First-principles data

## low quartz (O2Si)
HSE06 results
theoretical band gap: 7.78 eV
lab value: optical gap = 8.5 eV (the onset of absorption, not the exciton's peak, at 80 K, by optical absorption, on a single crystal)